Calculated properties

Pd2CuIn (P-6m2)
functional: PET-MAD-S 1.6 (machine-learned potential)
C11: 99.84 GPa
C12: 125.5 GPa
C13: 107.3 GPa
C33: 175.1 GPa
C44: 57.16 GPa

Lu2ScAlO6 (P4/mmm)
functional: PBE
remark: doubtful
hole effective mass mh* harmonically averaged over directions: 0.684 m0

ordered Ca0.5Ba0.5HfO3 (Amm2)
functional: r2SCAN
ΔHf: -3.7 eV atom⁻¹

hexagonal cadmium(II) selenide, -0.8% equibiaxial strain in (11-20)
functional: PBE
atomic volume: 30 Å^3/atom
experiment: unstrained CdSe (P63mc): volume = 28.05 Å³/atom (diffraction)

ZrMoMn (Amm2)
functional: PBE
maximum spin magnetic moment on a single atom: 1.340 Bohr magnetons

Ti2NbVO8 (Pmmm)
functional: PBE
ΔHf: -2.8 eV atom⁻¹

ordered PbHf0.5Ti0.5O3 (P4mm), +1.6% equibiaxial strain in (110)
functional: r2SCANh
theoretical electronic band gap: 3.6 eV

ordered Hf0.5Zr0.5CuSi2 (P4mm), -1% equibiaxial strain in (001)
functional: PBE
cell length a: 3.663 Å
cell parameter along the c axis: 9.124 Å
crystallographic density Dx: 6.906 g cm⁻³
mean NN distance: 2.538 Å
d_min(Hf–first shell): 2.722 Å
d_max from Hf to its first coordination shell: 3.028 Å

ordered Sc0.5In0.25Ga0.25N (Cmmm)
functional: GW (G0W0@PBE)
theoretical min. direct gap: 0.826 eV

CaCoNiP2 (I-4m2), [001] axis strained by +3.6%, remaining dimensions unchanged
functional: PBE
electronic DOS in a window of about ±0.2 eV centered on the Fermi energy: 0.703 states/eV per atom
DOS spin polarization near EF: -34.30 %
maximum spin magnetic moment on a single atom: 0.667 Bohr magnetons

SnZrO3 (R3m), (0001) plane strained biaxially by +1%, remaining dimensions unchanged
functional: r2SCAN
remark: without LO-TO splitting
maximum zone-center phonon frequency (no LO-TO splitting): 563 cm-1

Ga2NbSbO8 (Cm)
functional: r2SCAN
remark: without LO-TO splitting
maximum zone-center phonon frequency (no LO-TO splitting): 924 cm-1